Calculations on Ti6Al2P (space group #189) with r²SCAN yield an E_form of -0.6 eV/atom.
With GAM, we obtain for Li2MgGeS4 (space group #82) (remark: doubtful: it includes the strain energy of another functional's geometry) an E_form of -0.9 eV/atom.
Calculations on Ta2RhAl3 (space group #194) with PBEsol yield a near-Fermi-level density of states (DOS, window half-width ≈ 0.4 eV) of 0.571 states/eV per atom, a Hill-averaged shear modulus GH of 109.8 GPa, a VRH Young's modulus of 275.7 GPa, a C11 of 322.9 GPa, a C12 of 100.9 GPa and a C13 of 127.7 GPa.
Calculations on Cr2CSn (space group #194) with PBEsol yield a minimum optical phonon frequency ω_min at the Γ point (imaginary modes negative) of 74.47 1/cm.
As measured, AgGaSSe (alloy, I-42d) has a band gap of 2.33 eV (nanostructure, UV-vis absorption edge extrapolation). Calculations on AgGaSSe (space group #24) with HSE06 yield a calculated band gap Eg of 1.9 eV.
Calculations on Cd2Mg3ZnS6 (space group #8) with SevenNet-0 (machine-learned potential) yield a cell volume per atom of 24 Å³ per atom.
Calculations on H5NBr2 (space group #44) (at 2 GPa) with LDA yield a calculated min. direct gap of 5.794 eV.
Experiment gives LaGaO3 (orthorhombic perovskite, Pnma) a band gap of 4.4 eV. With HSE12s, we obtain for rhombohedral LaGaO3 (space group R-3c) a calculated min. direct gap of 6.015 eV.
Calculations on SrAg2Zn2 (space group #139) with HSE06 (remark: doubtful: it includes the strain energy of another functional's geometry) yield an E_form of -0.2 eV/atom.
Calculations on InGaAlP3 (space group #186) with r²SCAN yield a unit cell dimension a of 3.955 angstrom, a cell length c of 19.60 angstrom, a crystallographic density Dx of 3.808 g/cm³ and a mean nearest-neighbour (NN) spacing of 2.396 angstrom.
Calculations on CrGe (space group #198) (+0.5% biaxial strain in the (001) plane) with MACE-MPA-0 (machine-learned potential) yield a minimum optical phonon frequency ω_min at the Γ point (imaginary modes negative) of 107.6 1/cm.
With r²SCAN, we obtain for Zr2MoB6 (space group #191) an E_form of -0.8 eV/atom.
Experimentally, MnSe2 (P-3m1) has a saturation moment per atom of 1.3 μB (monolayer, film, approximate, MBE-grown on GaSe-seeded GaAs). With BEEF-vdW, we obtain for MnSe2 (space group #194) (on the lattice of VSe2) a net spin moment of 0.8 Bohr magnetons per atom.
As measured, SbSeBr (SbSI type, Pnma) has a band gap of 1.84 eV. Calculations on SbSeBr (space group #186) with r2SCAN+D3(BJ) yield a calculated band gap Eg of 1.1 eV.
With PET-OMAD-S (machine-learned potential), we obtain for AuAlS2 (space group #166) a cell volume per atom of 19 Å³ per atom.
When V2AsC (P63/mmc) is measured, the band gap is 0 eV (MAX phase, a metal, no gap). With HSE06, we obtain for V2AsC (space group P63/mmc) a calculated band gap Eg of 0.0 eV.
With PBEsol, we obtain for Ba4Y3BiO10 (space group P1) a calculated band gap Eg of 3.1 eV.
With PET-OMat-S (machine-learned potential), we obtain for AuCu4Sn (space group #216) a B0 of 115 GPa.
With r²SCAN, we obtain for FeCu2Al4 (space group I4/mmm) a unit cell dimension a of 4.056 angstrom, a cell length c of 11.67 angstrom, a crystallographic density Dx of 5.032 g/cm³ and a mean nearest-neighbour (NN) spacing of 2.444 angstrom.
With BEEF-vdW, we obtain for TiPtS2Se2 (space group P-3m1) (at 1.5 GPa) a minimum optical phonon frequency ω_min at the Γ point (imaginary modes negative) of 31.12 1/cm.
With PET-MAD-S 1.6 (machine-learned potential), we obtain for Ge8SSe3Te4 (space group #166) a C44 of 52.56 GPa, a Poisson's ratio (Voigt–Reuss–Hill average) of 0.228, a longitudinal sound velocity vl (polycrystalline) of 4.228 km s⁻¹, a transverse wave speed cT in a polycrystalline solid of 2.511 km s⁻¹ and a Debye temperature from elastic constants of 286.1 K.
Calculations on Ca2PtAuN (space group P4/mmm) with LDA yield an E_form of -0.9 eV/atom.
With r²SCAN, we obtain for Lu3AlC2F4 (space group Cm) (remark: doubtful) a directional harmonic mean hole mass ⟨1/mh*⟩⁻¹ of 0.999 m0.
Calculations on Sb2Se2Te (space group R3m) with PET-OMat-S+D3(BJ) (machine-learned potential) (remark: without LO-TO splitting) yield a highest phonon wavenumber at q = 0 (without LO–TO splitting) of 191 1/cm.
Calculations on Ni4Mg3In5 (space group P-43m) (on the lattice of Pt4Mg3In5) with PBEsol+DMFT yield a highest long-lived on-site d-electron moment in the paramagnetic (PM) phase of 0.061 Bohr magnetons, a largest unscreened (instantaneous) d-shell local moment of 0.937 Bohr magnetons and a mass enhancement factor of 1.198.
Calculations on Hf2ZrTaSi2 (space group #42) with r2SCAN+SOC yield a near-Fermi-level density of states (DOS, window half-width ≈ 0.2 eV) of 0.400 states/eV per atom.
Measurements on KTaO3 (cubic perovskite, Pm-3m) find a band gap of 3.62 eV (286 K, second of two analyses of same data, Faraday effect). With HSE06, we obtain for KTaO3 (space group #148) a calculated band gap Eg of 6.2 eV.
Calculations on LaYRuPd (space group #216) with PBEsol yield a minimum optical phonon frequency ω_min at the Γ point (imaginary modes negative) of 68.35 1/cm and an average distance an electron travels between collisions at 300 K of 8.598 nm.
Calculations on Hf3CuAl3Si2 (space group #189) with rVV10 yield a cell volume per atom of 16 Å³ per atom.
Calculations on Y3CuSi2Al3 (space group #189) (on the lattice of Y3CuGa2Al3) with HSE06 yield a calculated band gap Eg of 0.0 eV.
With rev-vdW-DF2, we obtain for 1T-HfSe2 (space group #164) (-2% uniaxial strain along [0001]) a ΔE vs. the undeformed cell of 1.933 meV/atom and a σ (uniaxial, tension positive) of -0.892 GPa.
Calculations on Sc2InAlN4 (space group Pm) (+1% biaxial strain in the (010) plane) with HSE06 yield a calculated min. direct gap of 3.032 eV.